Simulation summary

| compound | symmetry | case | theory | remark | result | measured |
|---|---|---|---|---|---|---|
| cubic intermetallic GdIn3 | Pm-3m, cubic | - | GGA-PBEsol | - | cell length a 4.581 Å | a = 4.607 Å (single crystal, 295 K, X-ray diffraction) |
| zinc-blende CdS | F-43m, cubic | - | PBE+D3 | - | theoretical bandgap 1.12 eV | band gap 2.42 eV (sphalerite, 298 K) |
| orthorhombic intermetallic CePt | Cmcm, orthorhombic | - | AM05 | - | cell length a 3.789 Å; b-axis lattice constant 10.921 Å; cell parameter along the c axis 4.344 Å | a = 3.884, b = 10.845, c = 4.516 Å (diffraction, on the paper's own axes) |
| bixbyite-type Tm2S3 | - | - | vdW-DF3-opt2 | - | E_form -2.18 eV per atom | - |
| wurtzite BeO | P63mc, hexagonal | - | GGA-PBEsol | - | longitudinal sound speed 11.8 km/s; transverse sound velocity 7.15 km/s; Debye temp. 1236 K | longitudinal speed of sound 12.4 km/s, transverse speed of sound 7.411 km/s (wurtzite, 298 K, Hill average of single-crystal elastic constants, ultrasonic pulse), Debye temperature 1173 K |
| ordered scheelite-type Mo2FeBi3O12 | - | - | HSE06+D3 | D3 may have made this false | E_form -1.67 eV per atom | - |
| scheelite-type CaMoO4 | I41/a | - | r²SCAN+D4 | - | cell length a 5.208 Å; cell parameter along the c axis 11.332 Å | a = 5.226, c = 11.43 Å (scheelite, 298 K, X-ray diffraction) |
| B1 SrSe | - | - | RPBE | - | bulk modulus B0 37 GPa | bulk modulus 45 GPa |
| orthorhombic silver cadmium gallium sulfide (AgCd2GaS4) | Pmn21, orthorhombic | - | r²SCANh | - | cell length a 8.176 Å; b-axis lattice constant 6.922 Å; cell parameter along the c axis 6.622 Å | a = 8.139, b = 6.939, c = 6.601 Å (293 K, diffraction, on the paper's own axes) |
| cubic intermetallic Co2FeGa | Fm-3m, cubic | - | GGA-PBEsol | - | magnetic moment per atom 1.25 μB/atom | saturation moment per atom 1.3 μB (low temperature compared to Tc, SQUID magnetometry) |
| monoclinic gallium tin selenide (Ga4SnSe7) | Pc, monoclinic | structure from r2SCAN with the rVV10 vdW correction | G₀W₀@r²SCAN | - | theoretical bandgap 3.00 eV | band gap 2.55 eV (monoclinic, single crystal) |
| CrCl3 | C2/m | - | PBE+D3 | D3 may have made this false | magnetic moment per atom 0.75 μB/atom | CrCl3 (rhombohedral low-temperature phase, R-3): saturation moment per atom 0.75 μB (in a saturating field, 2 K, magnetization) |
| hexagonal WC | - | - | B3LYP | - | atomic volume 10.6 Å3/atom | volume 10.38 Å³/atom (300 K, diffraction) |
| V2CAs MAX phase | - | - | optB88-vdW | - | magnetic moment per atom 0.00 μB/atom | - |
| monoclinic CdSiO3 | - | - | PBE0 | - | theoretical bandgap 5.16 eV | band gap 5.1 eV (powder, 10 K, synchrotron UV-VUV luminescence excitation edge) |
| orthorhombic CdCs2Ge3S8 | P212121, orthorhombic | - | MS2 | - | atomic volume 30.7 Å3/atom | volume 28.32 Å³/atom (293 K, diffraction) |